Calculated properties

Within DFT-PBEsol, an O(Br) center in ordered Ca2NBr0.5I0.5 [R-3m] (1 out of 4) (remark: doubtful: the moment doesn't fit the electron count, so bands are partly filled on this k-mesh) is found to have a net spin magnetization integrated over the cell of 0.720 Bohr magnetons and a largest local magnetic moment (spin contribution) of 0.397 Bohr magnetons.
A Zn(Mg) center in MgIn8 [I4/mmm] (1 out of 4) was studied in SOGGA (remark: doubtful: it includes the strain energy of another functional's geometry), where its substitutional energy equals 0.61 eV.
An Au(Ag) center in Ni3AgCu2Sn2 [P-4m2] (1 out of 4) was studied in SCAN+rVV10, where its density of states within about 0.4 eV of the Fermi energy equals 0.503 states/eV per atom.
Within WC, P substituting for Se in MgCdSe2 [P-4m2] (1 in 16) (remark: doubtful: it includes the strain energy of another functional's geometry) is found to have a substitutional energy of 2.62 eV.
ordered Nb0.75Ta0.25W1.5Mo0.5 [Immm] was studied in DFT-HSE06, where its formation enthalpy equals -0.08 eV/atom.
The (110) surface of CaYAuSn [F-43m] (5.2 Å film) was studied in HISS+SOC, where its calculated band gap Eg equals 0.53 eV.
Y10In3Sn3 [P-62m] was studied in DFT-HSE06, where its density of states within about 0.4 eV of the Fermi energy equals 0.519 states/eV per atom.
CoNi2Zn [I4/mmm] was studied in r²SCAN+rVV10, where its formation enthalpy equals -0.06 eV/atom.
Within DFT-HSE06, the (100) surface of MnFeSn4 [I422] (12.9 Å film) is found to have a density of states within about 0.2 eV of the Fermi energy of 0.391 states/eV per atom, a spin polarization P close to the Fermi level of -25.63 % and a largest local magnetic moment (spin contribution) of 4.070 Bohr magnetons.
Cu2GaAl3 [P-4m2] was studied in SOGGA (remark: doubtful), where its density of states within about 0.4 eV of the Fermi energy equals 0.308 states/eV per atom.
Within DFT-PBEsol, Y6CSe5 [C2/m] is found to have a V/N of 22.0 Å^3/atom.
Within DFT-PBEsol, a C(B) center in HfB12 [Fm-3m] (2.08% C substitution) is found to have a density of states within about 0.4 eV of the Fermi energy of 0.095 states/eV per atom.
A neutral O interstitial in NbSn5 [Pmma] (24-atom cell, Sn-rich) was studied in MACE-MPA-0 (machine-learned potential) (remark: doubtful: it relaxed to a cell whose proportions differ from the given one's by over 8%), where its defect formation enthalpy ΔHf equals -2.21 eV.
Ba5ZnIn2(010) [Pbam] (7.1 Å thick film) was studied in r²SCAN+SOC, where its density of states within about 0.2 eV of the Fermi energy equals 0.824 states/eV per atom.
Within DFT-PBEsol, HfTa3Mn2Au18 [I4mm] is found to have a magnetic moment of 0.43 μB per atom.
TiTaW2(110) [F-43m] (9.0 Å thick film) was studied in HSE12s+SOC (remark: doubtful: it includes the strain energy of another functional's geometry), where its surface energy equals 2.90 J/m^2.
Within DFT-HSE06, As substituting for Se in Ga2SeTe2 [Cc] (1 in 6) is found to have a calculated largest gap near EF of 1.099 eV, a calculated energy gap between occupied and unoccupied states of 1.099 eV, a net spin magnetization integrated over the cell of 1 Bohr magnetons and a largest local magnetic moment (spin contribution) of 0.427 Bohr magnetons. In experiments on undoped Ga2SeTe2 (defect zincblende, vacancies without long-range order, F-43m), the band gap is 1.27 eV (optical transmission and reflectance).
Ag12Sn2BiSb [I4/mmm] was studied in TPSS, where its density of states within about 0.4 eV of the Fermi energy equals 0.285 states/eV per atom.
Within DFT-HSE06, Y6SbTe3S2 [C2/m] is found to have a density of states within about 0.4 eV of the Fermi energy of 0.346 states/eV per atom.
A V(W)^{0} center in double perovskite Ca2CoWO6 (supercell of 40 atoms) was studied in DFT-r2SCAN, where its net spin magnetization integrated over the cell equals 14 Bohr magnetons and its largest local magnetic moment (spin contribution) equals 2.881 Bohr magnetons.
Within DFT-HSE06, MnFeAl2(110) [Cmcm] (8.1 Å thick film) (remark: doubtful: it includes the strain energy of another functional's geometry) is found to have a surface energy of 1.16 J/m^2.
V10Ga6C [P-31m] was studied in DFT-HSE06, where its density of states within about 0.4 eV of the Fermi energy equals 0.490 states/eV per atom.
Within DFT-PBEsol, CaHf2Ni9 [R-3m] is found to have a density of states within about 0.4 eV of the Fermi energy of 1.069 states/eV per atom, a spin polarization P close to the Fermi level of -5.35 % and a largest local magnetic moment (spin contribution) of 0.082 Bohr magnetons.
The (100) surface of CaZn2GaAl [I-4m2] (8.1 Å film) was studied in PET-OMat-S (machine-learned potential), where its surface energy equals 0.82 J/m^2.